CoPdSi (P4/nmm, tetragonal) was studied in r²SCAN+rVV10, where its calculated bandgap equals 0.00 eV. Within GFN1-xTB (tight binding), Ge (P4$_3$2$_1$2, tetragonal) (under +3.38% shear between [110] and [001]) is found to have a calculated minimum direct energy gap of 0.516 eV. PbGeSn$_2$S$_3$Se (Pm, monoclinic) was studied in PET-OMat-S (machine-learned potential), where its enthalpy of formation equals -0.39 eV per atom. Within DFT (PBEsol), SrCu$_3$O$_4$ (Cmmm, orthorhombic) (uniaxial [010] strain of -1.5%, laterally clamped) is found to have an average DOS within approximately ±0.2 eV of the Fermi level of 0.318 states/eV per atom, a spin polarisation in the vicinity of the Fermi level of -0.59 % and a max. atomic spin moment m$_s$ of 0.156 Bohr magnetons. Sr$_2$PbO$_4$ (P2$_1$/m, monoclinic) (at p = 4 GPa) was studied in DFT (PBEsol) (remark: without LO-TO splitting), where its highest optical phonon frequency at Γ equals 657 cm-1. Within DFT (PBEsol), YHfAg (P21/m) is found to have an average DOS within approximately ±0.4 eV of the Fermi level of 0.836 states/eV per atom and a highest Γ-point phonon frequency of the simulation cell of 185.5 cm-1. KAgC$_2$ (P4/mmm, tetragonal) ((110)-plane biaxial strain: -2.25%) was studied in hybrid DFT (HSE06), where its wavenumber of the lowest-lying optical phonon at the Brillouin zone centre (negative if imaginary) equals 66.94 cm-1. Within DFT (r2SCAN), Sr$_3$Zn$_2$P$_4$ (C2/m, monoclinic) is found to have a mean Sr–neighbor distance (6 nearest neighbors) of 3.129 Å. Within DFT (PBEsol), Ga$_2$S$_2$Se (I4$_1$md, tetragonal) is found to have a mean atomic volume of 24.4 A^3/atom. Within TASK, GaAl3N4 (P-43m) (-1.5% biaxial strain in the (111) plane) is found to have a calculated minimum direct energy gap of 4.621 eV. When Al0.75Ga0.25N (alloy, wurtzite, P63mc) is measured, the band gap is 5.25 eV (film, 300 K, deep-UV photoluminescence). RbInSbH (P3m1, trigonal) was studied in r²SCAN+D3(BJ), where its electron effective mass m* equals 0.09 m_0. Within DD-RSH-CAM, HgMoO$_4$ (C2/c, monoclinic) ((100)-plane biaxial strain: +1.2%) is found to have a calculated minimum direct energy gap of 4.867 eV. Within r²SCAN+D3(BJ), bismuthinite (Bi$_2$S$_3$) (Pnma, orthorhombic) is found to have a longest S bond length in the first coordination shell of 2.992 Å. Within LC-ωPBE, InAlWO6 (P-31c) (+3% equibiaxial strain in (0001), other strain components zero) (remark: doubtful: the run may have ended in a false, metastable or unconverged electronic or spin state) is found to have a calculated bandgap of 9.58 eV. AgGaTe$_2$ (I$\bar{4}$2d, tetragonal) was studied in MACE-MPA-0 (machine-learned potential), where its mean atomic volume equals 31.8 A^3/atom. Measurements on AgGaTe2 (I-42d) find a volume of 29.51 Å³/atom (diffraction). RbAlO$_2$ (I$\bar{4}$2d, tetragonal) was studied in DFT (PBEsol), where its Debye temperature (elastic) equals 375.2 K. Ca$_4$Zn (I4/mmm, tetragonal) was studied in DFT (PBEsol), where its mean atomic volume equals 33.5 A^3/atom. Within DFT (r2SCAN), MnFeAl$_2$ (P4/mmm, tetragonal) (+2% biaxial strain parallel to (100), zero out-of-plane strain) is found to have a wavenumber of the lowest-lying optical phonon at the Brillouin zone centre (negative if imaginary) of 181.9 cm-1. Within M06-SX, RbHS (Cmcm, orthorhombic) (at p = 1.5 GPa) is found to have a calculated minimum direct energy gap of 4.398 eV. Sc$_2$Co$_4$BCSi$_2$ (Amm2, orthorhombic) was studied in DFT (PBEsol), where its B$_0$ equals 205 GPa. Ru$_2$CuAl (Fm$\bar{3}$m, cubic) was studied in PET-OMat-S (machine-learned potential), where its mean atomic volume equals 13.3 A^3/atom. NiSn$_2$ (Fm$\bar{3}$m, cubic) was studied in DFT (PBEsol), where its Hill shear modulus equals 34.98 GPa, its modulus of elasticity (Hill average) equals 93.50 GPa, its c$_{11}$ equals 159.2 GPa, its c$_{12}$ equals 63.35 GPa, its c$_{44}$ equals 28.29 GPa and its ν (Hill average) equals 0.337. Within DFT (PBEsol), TiHfZr$_2$ (P4/mmm, tetragonal) (at the lattice parameters of ScHfZr$_2$) is found to have a room-temperature resistivity of 47.1 micro-ohm cm. Within SG4, CdHg6Te7 (R3m) is found to have a calculated bandgap of 0.00 eV. Within DFT (r2SCAN), Hg4ZnSe4Te (Imm2) is found to have a wavenumber of the lowest-lying optical phonon at the Brillouin zone centre (negative if imaginary) of 13.48 cm-1. Pt$_3$Au$_6$ZnHg$_2$ (Cmm2, orthorhombic) ((100)-plane biaxial strain: -2%) was studied in DFT (r2SCAN), where its average DOS within approximately ±0.4 eV of the Fermi level equals 0.290 states/eV per atom and its mean biaxial stress (tension positive) equals -1.988 GPa. HfGe (Pnma, orthorhombic) was studied in SCAN+rVV10, where its average DOS within approximately ±0.4 eV of the Fermi level equals 0.257 states/eV per atom. Within MN15-L, LiYCl$_4$ (C2/m, monoclinic) (+2% [010] uniaxial strain) is found to have a calculated bandgap of 4.57 eV. B$_2$NP (Pmn2$_1$, orthorhombic) (at p = 6 GPa) was studied in DFT (PBEsol), where its wavenumber of the lowest-lying optical phonon at the Brillouin zone centre (negative if imaginary) equals 205.6 cm-1. Within GLLB-SC, ZrPtPb (F$\bar{4}$3m, cubic) is found to have an electron effective mass m* of 0.66 m_0. Within DFT-LDA, Cs$_2$GeS$_3$ (C2/m, monoclinic) is found to have an enthalpy of formation of -1.09 eV per atom. BaHfSb2 (C2/m) was studied in hybrid DFT (HSE06), where its average DOS within approximately ±0.4 eV of the Fermi level equals 0.155 states/eV per atom.